KTlCl4 in I41/a, no. 88 by DFT (PBE) => volume 33.3 Å3/atom [expt.: volume = 30.33 Å³/atom (diffraction)]
Cs2Co2O5 in P63, no. 173 by r2SCAN+U => volume 23.1 Å3/atom
TlF3 (thallic fluoride) in Pm-3m, no. 221 by r2SCAN meta-GGA => volume 20.0 Å3/atom [expt.: TlF3 (Pnma): volume = 12.40 Å³/atom (diffraction)]
NiBe5 in F-43m, no. 216 by DFT (PBE) => volume 8.1 Å3/atom